Compound; Space group; Case; Method; Remark; Result; measured
strontium pyroantimonate weberite; -; under biaxial strain of -2.4% in the (001) plane; r2SCAN; -; "first-shell O bond distance (max.) 1.997 Å; lattice strain Δd/d0 of the (001) planes 1.645 %"; -
triclinic BaAlGaO4; P1, triclinic; -; vdW-DF3-opt2; -; electron band mass 0.40 m0; -
tetragonal Li3PS4 (lithium orthothiophosphate); I-42m, tetragonal; -; HISS; -; theoretical band gap Eg 4.6 eV; -
hexagonal BaNi3Li2; P6/mmm, hexagonal; at the lattice parameters of BaNi3Zn2; LAK; -; net magnetization 0.0 μB per atom; -
rhombohedral AgAl4; R-3m, rhombohedral; -1% strain applied along the [11-20] axis; PBEsol; without LO-TO splitting; maximum zone-center phonon frequency (no LO-TO splitting) 328 1/cm; -
tetragonal Al4NPSbAs; I-4, tetragonal; -; PET-OMat-S (machine-learned potential); without LO-TO splitting; maximum zone-center phonon frequency (no LO-TO splitting) 571 1/cm; -
CoNiAgIr; Pmm2; -0.5% uniaxial strain along [010]; vdW-DF-cx; -; "DOS near EF (about ±0.2 eV) 1.430 states/eV per atom; mean Fermi speed 1.966 10⁵ m/s; spin polarisation of the electronic states near the Fermi level -42.12 %; maximum atom-resolved spin moment 1.618 μ_B"; -
L12 Pd3Sn; -; under biaxial strain of +1% in the (110) plane; vdW-DF3-opt1; without LO-TO splitting; maximum zone-center phonon frequency (no LO-TO splitting) 212 1/cm; -
monoclinic CsRbLi4I6; C2/m, monoclinic; -; SOGGA; -; directionally averaged hole effective mass (harmonic mean) 0.732 m0; -
hexagonal iron germanide; -; under biaxial strain of -3% in the (10-10) plane; r²SCAN-L; -; net magnetization 0.7 μB per atom; unstrained FeGe (cubic B20, P213): saturation moment per atom 0.5 μB
TiSiC2; R3m; +1% uniaxial strain along [0001], other dimensions held; PBEsol; -; theoretical lowest direct band-gap energy E_dir 1.331 eV; -
monoclinic Al2SSe2; Cc, monoclinic; -; r2SCAN; without LO-TO splitting; maximum zone-center phonon frequency (no LO-TO splitting) 491 1/cm; -